Simulation summary

LiBa2Sr2AlMo2O12 (space group I4_1/amd, tetragonal) by HSEsol -> calculated band gap 3.5 eV
FeRu3 (10-12) (space group P-6m2, hexagonal) by DFT (r2SCAN) -> surface energy 2.9 J/m²
Zn2GeN2 (space group Cm, monoclinic) by DFT (r2SCAN) -> magnetic moment 0.0 μB per atom
LiCo2Rh (space group P4/mmm) by DFT (r2SCAN) -> magnetic moment 1.2 μB per atom
CuPt-ordered Ga2SbAs (space group R3m), (11-20) surface by r²SCAN+rVV10 -> ionization energy 4.8 eV
Y2Pd2O7 (space group Fd-3m, cubic) by DFT (r2SCAN) -> electronic permittivity by r2SCAN 7.91
Ca2RuNbO7 (space group Ima2) by DFT (r2SCAN) -> formation energy -2.6 eV per atom
Cr2WSe5 (space group P-3, trigonal) by r²SCAN+rVV10 -> density 6.88 g/cm³, energy above competing phases 75 meV/atom, cohesive energy 4.35 eV/atom, states at Fermi level 0.03 per eV per atom
HfS2 (space group P6_3mc, hexagonal) by r²SCAN+rVV10 -> magnetic moment 0.0 μB per atom
Rb6S5F2 (space group P1, triclinic) by r²SCAN+rVV10 -> magnetic moment 0.0 μB per atom
MgVCrCuZnSn (space group Cmcm, orthorhombic) by DFT (r2SCAN) -> volume 17 Å³ per atom
BeH2 (space group Pnma, orthorhombic) by DFT (r2SCAN) -> volume 10 Å³ per atom; vs measured: BeH2 (Ibam): volume = 8.09 Å³/atom (diffraction)